First-principles data

When the (010) face of GeSiO4 (space group Cmmm) (slab thickness = 6.1 Å) is calculated with HSEsol, the calculated Eg^dir is 4.576 eV. We ran hybrid DFT (HSE06) on the (100) face of In4GaAs4Sb (space group Imm2) (slab thickness = 8.6 Å) and found that its calculated Eg^dir is 1.197 eV. When Al4P3As (space group P3m1) is calculated with GW (G0W0@PBEsol), the calculated Eg^dir is 2.724 eV. When strontium pyroniobate (Sr2Nb2O7) (space group C2/m) is calculated with HSE03, the calculated Eg^dir is 5.609 eV and the directional harmonic mean hole mass ⟨1/mh*⟩⁻¹ is 1.886 m_e. In experiments on Sr2Nb2O7 (layered perovskite, Cmc21), the band gap is 4.0 eV. When a two-dimensional crystal of bismuth diselenide (BiSe2) (space group C2/m) (1 monolayer) is calculated with HSEsol+SOC, the calculated Eg^dir is 1.419 eV. We ran DFT (LDA) on the (10-10) face of CsInBr3 (space group R-3) (slab thickness = 7.0 Å) and found that its calculated Eg^dir is 1.212 eV. We ran HISS on a two-dimensional crystal of SnI2O6F2 (space group P2_1) (number of layers: 2) and found that its calculated Eg^dir is 5.672 eV. Experimentally, bulk SnI2O6F2 (P21) has a band gap of 4.08 eV. When a slab cut parallel to the (100) plane of SrZnAsF (approximately 8 Å thick) is calculated with hybrid DFT (HSE06), the calculated Eg^dir is 1.755 eV. When Sr2AlGeP (space group P2_1/m) is calculated with HISS, the calculated Eg^dir is 1.454 eV and the directional harmonic mean hole mass ⟨1/mh*⟩⁻¹ is 0.238 m_e. We ran WC on Rb3AuI2 (space group I4/mmm) and found that its calculated Eg^dir is 3.062 eV. When AgSCO3F3 (space group R-3) is calculated with HSE06+D3(BJ), the calculated Eg^dir is 5.438 eV. When Pb2SeTe (space group Pmn2_1) is calculated with WC, the calculated Eg^dir is 0.503 eV. Experimentally, PbSe0.5Te0.5 (alloy, Fm-3m) has a band gap of 0.3 eV (300 K, optical gap). When Cd2ZnS2Te (space group Imm2) is calculated with DFT-PBEsol, the calculated Eg^dir is 0.476 eV. We ran DFT-PBEsol on the (11-20) face of ZnHfN2 (space group R-3m) (slab thickness = 13.2 Å) and found that its calculated Eg^dir is 1.369 eV. We ran hybrid DFT (HSE06) on the (100) face of calcium orthostannate (Ca2SnO4) (space group Pbam) (slab thickness = 14.3 Å) and found that its calculated Eg^dir is 3.125 eV. When bulk Ca2SnO4 (Pbam) is measured, the band gap is 5.05 eV. We ran DFT-PBEsol on the (110) surface of Al2Se3 (space group Imm2) (10.9 Å film) and found that its calculated Eg^dir is 1.918 eV. Experimentally, bulk Al2Se3 (wurtzite, P63mc) has a band gap of 3.1 eV (298 K). We ran HSE06+D3 on a two-dimensional crystal of SrTl2O2 (space group R-3m) (number of layers: 3) and found that its calculated Eg^dir is 2.718 eV. We ran DFT (LDA) on AuTlBr4 (space group C2/m) and found that its calculated Eg^dir is 0.745 eV. We ran HISS on the (010) face of Ag2TlAsS4 (space group I222) (slab thickness = 10.1 Å) and found that its calculated Eg^dir is 2.604 eV. We ran HSE12s on the (100) face of Al5NP3As (space group Imm2) (slab thickness = 7.5 Å) and found that its calculated Eg^dir is 1.679 eV. We ran DFT (LDA) on the (110) surface of Pb3SnS2Se2 (space group P4/mmm) (11.9 Å film) and found that its calculated Eg^dir is 1.051 eV. We ran hybrid DFT (HSE06) on the (110) face of In2PBi (space group I-42d) (slab thickness = 4.5 Å) and found that its calculated Eg^dir is 2.095 eV. We ran DFT (r2SCAN) on the (110) surface of GeTe2 (space group I-42d) (8.2 Å film) and found that its calculated Eg^dir is 0.299 eV. We ran hybrid DFT (HSE06) on Mg2AgGaSe4 (space group I-42m) and found that its calculated Eg^dir is 2.474 eV and its directional harmonic mean hole mass ⟨1/mh*⟩⁻¹ is 0.584 m_e. When the (010) surface of In2Ga3N3As2 (space group Cm) (7.2 Å film) is calculated with r²SCAN+D3(BJ)-ATM, the calculated Eg^dir is 1.119 eV. We ran DFT-PBEsol on the (101) surface of AuAlS2 (space group P42/m) (4.2 Å film) and found that its calculated Eg^dir is 1.594 eV. We ran hybrid DFT (HSE06) on the (100) surface of Ruddlesden-Popper Ba2SnO4 (space group I4/mmm) (4.2 Å film) and found that its calculated Eg^dir is 3.615 eV. We ran DFT (r2SCAN) on the (110) face of ZrSnTe4 (space group Imma) (slab thickness = 8.4 Å) (remark: doubtful: the gap is so narrow that the bands may be crossed or inverted) and found that its calculated Eg^dir is 0.106 eV. We ran DFT-PBEsol on the (010) face of Cd3ZnS3Se (space group Cm) (slab thickness = 8.1 Å) and found that its calculated Eg^dir is 1.904 eV. When Ga3AlBAs5 (space group Imm2) is calculated with hybrid DFT (HSE06), the calculated Eg^dir is 1.302 eV and the directional harmonic mean hole mass ⟨1/mh*⟩⁻¹ is 0.192 m_e. We ran DFT (LDA) on the (001) face of KGaH2 (space group Cmcm) (slab thickness = 4.5 Å) and found that its calculated Eg^dir is 1.782 eV. We ran DFT-PBEsol on the (11-20) face of CdHgO2 (space group R-3m) (slab thickness = 5.2 Å) and found that its calculated Eg^dir is 0.980 eV.